Computed values

Q: What does PBE give for AlCo2Ta (P4/mmm, #123)?
A: The V/N is 13.3 Å3/atom.

Task: estimate the PBEsol result for Cd2Zn2SeS3 (Fmm2).
Answer: Se–neighbour distance averaged over the 4 closest atoms 2.527 Å

Q: What does PBE give for the (100) facet of SnZnO3 (C2/m, #12) (12.6 Å thick layer)?
A: The E_surf is 0.60 J m-2.

Q: What does PBE+D3(BJ) give for neutral gallium on the arsenic site in Ga2NAs (P-4m2, #115) (supercell size: 32 atoms) (remark: doubtful: the moment doesn't fit the electron count, so bands are partly filled on this k-mesh)?
A: The computed HOMO-LUMO energy gap ΔE_HL is 0.000 eV.

Task: estimate the r²SCAN result for the (110) facet of alpha-Ca (5.9 Å thick layer).
Answer: D(E) averaged from about 0.2 eV below to about 0.2 eV above E_F 1.531 states/eV per atom

Q: What does EAM (force field) give for the (001) facet of CuAg (P4/nmm, #129) (14.3 Å thick layer)?
A: The E_surf is 0.94 J m-2.

Q: What does PBEsol give for vanadium incorporated on the titanium sublattice in NiTiSi2 (P4/mmm, #123) (substituted fraction x = 1/8)?
A: The D(E) averaged from about 0.4 eV below to about 0.4 eV above E_F is 0.532 states/eV per atom.

Task: estimate the PBE result for SiSe2 (I-42d).
Answer: computed smallest direct gap 2.505 eV

Q: What does PET-OMAD-S (machine-learned potential) give for the (11-20) surface of Ag (R-3m) (7.1 Å film)?
A: The E_surf is 1.23 J m-2.
Measurements on Ag (Fm-3m) find a mean surface energy of 1.14 J/m² (crystal-vapor).

Task: estimate the r²SCAN result for aluminum incorporated on the silicon sublattice (site 1 of 8) in ordered Ta0.5Nb0.5Si2 (P2, #3) (doped with 8.33% aluminum).
Answer: a-axis length 4.797 Å, b-axis length 8.308 Å, length of lattice vector c 6.608 Å, mean dopant-site bond length (CN = 14) 2.861 Å and ΔV_atom/V_atom 1.016 %

Task: estimate the LDA result for the (10-10) facet of Zr2HfN3 (P-3m1, #164) (11.0 Å thick layer).
Answer: average distance from each atom to its closest neighbor 2.153 Å, film thickness (nucleus to nucleus) 9.764 Å and separation of the closest pair of atoms 2.007 Å

Q: What does PBEsol give for Si2CGe (P3m1)?
A: The D(E) averaged from about 0.4 eV below to about 0.4 eV above E_F is 0.231 states/eV per atom.

Task: estimate the PBE result for Mg6S4TeSe (P3, #143).
Answer: effective mass of electrons 0.25 m_e

Q: What does PBEsol give for the (11-20) facet of wurtzite CdS (P6_3mc, #186) (8.3 Å thick layer)?
A: The E_surf is 0.39 J m-2.

Task: estimate the mBJ result for Zn3CdMgSe5 (R3m, #160).
Answer: computed widest DOS gap near the Fermi level E_F 2.326 eV and computed HOMO-LUMO energy gap ΔE_HL 2.326 eV

Q: What does PBEsol give for SnGeSeTe (P4mm, #99)?
A: The a-axis length is 4.187 Å, the length of lattice vector c is 6.151 Å, the D_calc is 6.128 g/cm^3, the average distance from each atom to its closest neighbor is 2.771 Å and the separation of the closest pair of atoms is 2.567 Å.

Task: estimate the PET-MAD-S 1.6 (machine-learned potential) result for the (100) surface of PtCu2 (C2/m) (4.0 Å film).
Answer: E_surf 2.07 J m-2

Task: estimate the r²SCAN result for Y5Gd (Amm2, #38).
Answer: computed electronic band gap 0.00 eV

Q: What does PBE give for the (11-20) surface of YbTlSSe (R3m) (4.2 Å film)?
A: The E_vac − E_F is 4.84 eV.

Q: What does GFN1-xTB (tight binding) give for a neutral vacant carbon site in Si3CGe2 (Cm, #8) (supercell size: 30 atoms)?
A: The D(E) averaged from about 0.4 eV below to about 0.4 eV above E_F is 0.173 states/eV per atom.

Q: What does PET-MAD-S 1.6 (machine-learned potential) give for the (001) surface of Nb3Au2 (I4/mmm) (15.1 Å film)?
A: The E_surf is 1.47 J m-2.

Q: What does rVV10 give for TaGe2 (P6222)?
A: The computed electronic band gap is 0.00 eV.
In the lab, TaGe2 (P6222) shows a band gap of 0 eV (C40, a metal, no gap).

Task: estimate the PBE result for a nanosheet of 2H-CdI2 (2 monolayers).
Answer: computed smallest direct gap 2.539 eV
Experiment gives CdI2 (P63mc) a smallest direct gap of 3.8 eV (at an unstated temperature, by optical reflectivity, on a single crystal).

Q: What does PBE give for BeGeCTe (I2_12_12_1, #24) ((010) biaxial strain ε_∥ = +3%, ordered-cell indexing) (remark: doubtful: the average over energy may be far from the value at the Fermi level itself, and can even change the other way)?
A: The D(E) averaged from about 0.4 eV below to about 0.4 eV above E_F is 0.181 states/eV per atom.